Task: estimate the PBE result for a carbon-for-nitrogen substitution (next to 2 Ta and 4 W) in TaWN2 (Pmm2) (8.33% C-doped).
Answer: density of states N(E) averaged over approximately E_F ± 0.4 eV 0.358 states/eV per atom

Task: estimate the PBEsol result for ordered Ta0.5Nb0.5Ru (P4/mmm).
Answer: a 3.029 angstrom, c 6.788 angstrom, crystallographic density D_x 12.69 g/cm³, mean NN distance 2.697 angstrom and smallest interatomic separation 2.659 angstrom

In experiments on MoS1.5Se0.5 (alloy, P63/mmc), the optical gap is 1.79 eV (1 layer, photoluminescence).
Task: estimate the rVV10 result for ordered MoS1.5Se0.5 (Pm).
Answer: computed largest energy gap near the Fermi level 0.814 eV and computed energy separation between the highest filled and lowest empty states 0.814 eV

Q: What does HSE06@PBE give for the Be3Zn3S4Se2 (010) surface (Cm) (slab thickness = 5.6 Å)?
A: The ionization potential is 6.9 eV.

Q: What does PBE give for Sn substituting for Si (10-fold site) in CoNiSi4 (R-3m) (1 in 16)?
A: The density of states N(E) averaged over approximately E_F ± 0.4 eV is 0.229 states/eV per atom.

Task: estimate the optB88-vdW result for the Ga2Ta3 (100) surface (P4/mbm) (slab thickness = 13.7 Å).
Answer: WF 4.2 eV

Q: What does LDA give for a gallium-for-lithium substitution in NiCu2Li (P4/mmm) (1 out of 8)?
A: The a is 3.480 angstrom, the c is 3.505 angstrom, the ⟨d⟩ from the doped site to its 12 NNs is 2.478 angstrom and the volume change per atom is 0.792 %.

Q: What does PET-OMAD-S (machine-learned potential) give for Ta2Nb13C6N9 (P1) (dopant pair: middle)?
A: The pair association energy (negative favors association) is -0.019 eV.

Q: What does PBE give for the CoFe3 (110) surface (P4/mmm) (slab thickness = 7.9 Å)?
A: The net magnetic moment μ is 2.4 Bohr magnetons per atom.

Task: estimate the PBE result for the MgTaNbO6 (100) surface (P-421m) (slab thickness = 9.5 Å) (remark: doubtful: it includes the strain energy of another functional's geometry).
Answer: E_surf 1.0 J/m²

Q: What does PBEsol give for the (100) surface of WMo (Cmmm) (9.4 Å film)?
A: The density of states N(E) averaged over approximately E_F ± 0.2 eV is 0.991 states/eV per atom.

Q: What does PET-MAD-S 1.6 (machine-learned potential) give for Mg2Cd2HgS5 (R3m)?
A: The average volume per atom is 24 Å^3/atom.

Q: What does r2SCAN give for an antimony-for-silicon substitution (site 2 of 2) in ordered Sn0.25Si0.75O2 (Cmmm) (1 out of 6)?
A: The computed largest energy gap near the Fermi level is 2.063 eV and the computed energy separation between the highest filled and lowest empty states is 0.000 eV.

Q: What does r2SCAN give for a neutral carbon vacancy (site 4 of 5) in ordered Sn0.2Si0.8C (R3m) (40-site supercell, all Δμ = 0 relative to the elemental phases) (remark: doubtful: it includes the strain energy of another functional's geometry)?
A: The E_form is 3.5 eV.

Q: What does SevenNet-0 (machine-learned potential) give for InBAl2Sb2P2 (Pmm2)?
A: The energy relative to the composition-weighted average of InBAl2Sb4 and InBAl2P4 in their Pmm2 forms is 82.45 meV/atom.

Q: What does PET-OMAD-S (machine-learned potential) give for a lanthanum-for-strontium substitution in SrCu2O3 (Pmmn) (1 out of 8)?
A: The ΔE_sub is 0.0 eV.